Calculated properties

DFT-PBE gives the (100) facet of TiIrSi2 (titanium iridium silicide) (Pmn2_1) (5.9 Å film) a density of states within about 0.2 eV of the Fermi level of 0.611 states/eV per atom.
DFT-PBE gives cubic SrTiO3 (Pm-3m) a volume of 12.3 Å³/atom. As measured, it has a volume of 11.91 Å³/atom (diffraction).
DFT-PBEsol gives a Zr atom occupying a Hf lattice site in HfTiN2 (hafnium titanium nitride) (P4/mmm) (1 in 8) a density of states within about 0.4 eV of the Fermi level of 0.389 states/eV per atom.
DFT-PBE predicts that the (11-20) surface of HfTiVN3 (P3m1) (9.2 Å film) (remark: doubtful) has a surface energy of 2.23 J/m2.